alpha-selenious anhydride by HSE06 -> formation energy -0.61 eV per atom; vs lab value: formation enthalpy -56.4 kcal/mol, or -0.815 eV/atom (298 K)
CsCl-type GdRh by PBE+D3 -> Gd spin moment 6.96 μB, Rh spin moment 0.08 μB
cobalt thiophosphate in C2/m by BLYP (remark: it relaxed far from the starting structure; in its own antiferromagnetic order) -> magnetic moment 0.00 Bohr magnetons per atom
rock-salt potassium bromide by PBEsol -> a-axis length 6.551 Å; vs lab value: a = 6.58 Å (rock-salt, powder X-ray diffraction)
AlO(OH) in Pmn21 by BLYP -> calculated band gap 5.45 eV
antifluorite dimagnesium stannide by rVV10 -> isotropic modulus of rigidity 25.5 GPa, E_iso 62.9 GPa, ν_iso 0.232, elastic constant C11 66.3 GPa, elastic constant C12 25.5 GPa, elastic constant C13 25.5 GPa; vs lab value: shear modulus 34.2 GPa (single crystal, isotropic average of measured single-crystal elastic constants), C11 82.4 GPa, C12 20.8 GPa
ZnSb2O6 in P42/mnm by r2SCAN+D4 -> calculated band gap 1.70 eV; vs lab value: band gap 3.31 eV (single crystal, 295 K, UV-vis absorption edge)
A15 V3Si in Pm-3n by vdW-DF-cx -> atomic volume 12.6 Å³/atom; vs lab value: volume 13.24 Å³/atom (diffraction)
w-indium mononitride by revPBE+D3 -> elastic constant C33 209 GPa, elastic constant C44 44.9 GPa, elastic constant C66 50.8 GPa; vs lab value: InN (P63mc): C33 265 GPa (film, grazing-incidence inelastic x-ray scattering), C44 55 GPa (film, grazing-incidence inelastic x-ray scattering), C66 58 GPa (film, grazing-incidence inelastic x-ray scattering)
trigonal trimagnesium diantimonide by r2SCAN+rVV10 -> a-axis length 4.554 Å, lattice parameter c 7.216 Å; vs lab value: a = 4.573, c = 7.229 Å (D5_2)
zirconium(IV) silicate in I4_1/amd by revPBE -> atomic volume 11.4 Å³/atom; vs lab value: volume 10.93 Å³/atom (diffraction)
α-tellurium(IV) oxide by r2SCANh -> clamped-ion dielectric permittivity ε(∞) 4.71; vs lab value: electronic permittivity 5.38 (alpha, tetragonal paratellurite, single crystal, along c, 300 K, FT-IR reflectance)
γ-copper monobromide in F-43m by MS2 -> zone-center transverse-optic mode frequency ω_TO 131 1/cm; vs lab value: zone-centre TO phonon 121 cm⁻¹ (zinc blende, 190 K, Raman)
W-Al compound WAl4 in Cm by HSE06+D3 -> atomic volume 15.2 Å³/atom
B2 LuIr in Pm-3m by vdW-DF2 -> formation energy -1.06 eV per atom; vs lab value: formation enthalpy -171 kJ/mol (298 K, high temperature calorimetry)
Tl4PbTe3 in I4/mcm, on the r2SCAN+rVV10 structure by DD-r2SCANH (remark: without spin–orbit coupling, which may invert its bands) -> calculated band gap 0.55 eV; vs lab value: band gap 0.19 eV (tetragonal, single crystal, ellipsometry / UV-vis diffuse reflectance)
calcium boride in Pm-3m by rev-vdW-DF2 -> elastic constant C33 440 GPa, elastic constant C44 39.7 GPa, elastic constant C66 39.7 GPa
perovskite potassium metatantalate by r2SCAN0 -> Θ_D 641 K; vs lab value: Debye temperature 594 K (cubic perovskite, from elastic constants, low-temperature limit)
NaCl-type potassium iodide by r2SCAN -> isotropic modulus of rigidity 6.65 GPa, ν_iso 0.272, elastic constant C44 4.0 GPa, elastic constant C66 4.0 GPa; vs lab value: shear modulus 6.21 GPa, Poisson's ratio 0.3, C44 3.64 GPa (ultrasonic pulse technique)
rock-salt potassium fluoride by PBE -> zone-center transverse-optic mode frequency ω_TO 165 1/cm; vs lab value: zone-centre TO phonon 190 cm⁻¹ (cubic)
rock-salt EuS in Fm-3m by vdW-DF3-opt2 (remark: the same as its TO mode, since it is a metal in this method) -> ω_LO(Γ) 216 1/cm; vs lab value: zone-centre LO phonon 266.5 cm⁻¹ (cubic, IR measurement)
Hg3AsS4Br in P6_3mc by HSE06 -> calculated smallest direct gap 2.71 eV
K2ZnSn2Se6 in P4/ncc by HSE06+D3 -> formation energy -0.85 eV per atom
chalcopyrite cadmium germanium diarsenide by r2SCANh -> calculated band gap 0.58 eV; vs lab value: band gap 0.55 eV (chalcopyrite)